In experiments on CeO2 (Fm-3m), the volume is 13.19 Å³/atom (295 K, diffraction). When ceria (CeO2) (Fm-3m) is calculated with r²SCAN, the V/N is 13 A^3/atom.
We ran r²SCAN on Sc3HfAl8 (P3m1) and found that its N(E) within ~0.4 eV of EF is 0.479 states/eV per atom.
When a neutral Sc vacancy (4-fold site) in Sc5Si2Sb (Fmmm) (32-atom cell, from the pure elements) is calculated with LDA (remark: doubtful: it includes the strain energy of another functional's geometry), the formation energy E_f is 2.0 eV.
When Cd2 Nb1 O7 Ta1 (Cm) is calculated with optB88-vdW (remark: doubtful), the harmonic mean of the directional hole effective masses is 1.742 m₀.
When Al incorporated on the Pt sublattice in Cu3Au-type CrPt3 (sublattice concentration 1/24) is calculated with HSE, the N(E) within ~0.4 eV of EF is 0.541 states/eV per atom, the spin polarization around the Fermi energy is 26.44 % and the max. atomic spin moment ms is 3.414 μ_B.
We ran EAM (force field) on Cu2 Ni5 Ti1 (100) (I4/mmm) (slab thickness = 7.2 Å) and found that its surface energy γ is 1.7 J/m².
We ran HISS on Ba1 Cu1 Ir1 Ni1 (11-20) (R3m) (slab thickness = 6.3 Å) and found that its N(E) within ~0.2 eV of EF is 0.388 states/eV per atom.
When Mg2 Pd3 Sb1 (11-20) (P-3m1) (slab thickness = 9.1 Å) is calculated with GGA-PBEsol, the electron work function is 4.2 eV.
When the neutral N interstitial in Ag2 Al6 Ga1 (C2/m) (27-atom simulation cell) is calculated with LDA, the N(E) within ~0.4 eV of EF is 0.369 states/eV per atom.
When Se4 Zr5 (001) (I4/m) (slab thickness = 3.6 Å) is calculated with r²SCAN, the ionization energy is 3.6 eV.
We ran GGA-PBEsol on Cr1 Hf2 Si2 (100) (P4/mbm) (slab thickness = 16.0 Å) and found that its electron work function is 3.9 eV.
When B incorporated on the Ge sublattice in Ba2 Ge1 P2 (P21/c) (sublattice concentration 1/8) is calculated with GW (G₀W₀@r2SCAN) (remark: doubtful), the theoretical largest energy gap near the Fermi level is 0.524 eV and the theoretical highest occupied to lowest unoccupied eigenvalue gap is 0.524 eV.
When a neutral Sn-on-Ni antisite defect (site 1 of 3) in Ni4 Sb3 Sn1 Sr2 (P-4m2) (30-atom simulation cell) is calculated with GGA-PBEsol, the N(E) within ~0.4 eV of EF is 0.508 states/eV per atom.
When Ga incorporated on the Sn sublattice (site 2 of 3) in Cu3 La2 Pd1 Sn4 (C222) (sublattice concentration 1/12) is calculated with r²SCAN, the N(E) within ~0.4 eV of EF is 0.425 states/eV per atom.
When S incorporated on the Te sublattice (site 7 of 7) in Bi3 Sb3 Se2 Te7 (P3m1) (sublattice concentration 1/21) is calculated with r2SCAN+D3(BJ), the lattice parameter along the a axis is 4.270 angstrom, the cell length c is 30.65 angstrom, the average distance from the impurity site to the 6 nearest atoms is 3.089 angstrom and the atomic volume change ΔΩ/Ω0 is -0.778 %.
When ordered Sr0.8Ca0.2O (001) (I4/m) (slab thickness = 7.6 Å) is calculated with r²SCAN, the ionization energy is 3.8 eV.
We ran AM05 on Sb incorporated on the Pb sublattice (site 2 of 4) in ordered PbS0.125Te0.875 (P-1) (sublattice concentration 1/16) (remark: doubtful: it includes the strain energy of another functional's geometry) and found that its substitution energy E_sub is 1.3 eV.
When Al1 Ta1 Y1 (100) (P4/nmm) (slab thickness = 8.1 Å) is calculated with optB86b-vdW, the electron work function is 3.7 eV.
In the lab, undoped As1 Cu3 S4 (Pmn21) shows a band gap of 1.24 eV. When Hg incorporated on the Cu sublattice (site 1 of 2) in As1 Cu3 S4 (Pmn21) (sublattice concentration 1/12) is calculated with HSE (remark: doubtful), the theoretical largest energy gap near the Fermi level is 0.737 eV.
We ran HSE on Au1 Ni1 Pd1 Ti1 (100) (I-4m2) (slab thickness = 9.6 Å) and found that its N(E) within ~0.2 eV of EF is 0.464 states/eV per atom.
We ran HSE on Au5 La4 Y1 (110) (P4/mmm) (slab thickness = 7.8 Å) and found that its N(E) within ~0.2 eV of EF is 0.663 states/eV per atom.
When Al2 As1 B3 P4 (R3m) is calculated with GGA-PBEsol, the bulk elastic modulus is 115 GPa.
When Cu incorporated on the Sn sublattice in Sr2PbO4-type cadmium stannate (sublattice concentration 1/4) is calculated with DD-r2SCANH (remark: doubtful: a hybrid seldom loses a moment, so this one has probably kept a false state from its start), the theoretical largest energy gap near the Fermi level is 0.778 eV, the theoretical highest occupied to lowest unoccupied eigenvalue gap is 0.000 eV, the net magnetic moment of the simulation cell (spin only) is 0.000 μ_B and the max. atomic spin moment ms is 0.000 μ_B.
We ran HSE on the (110) surface of MgHgTe2 (I-42d) (13.7 Å film) and found that its surface energy γ is 0.2 J/m².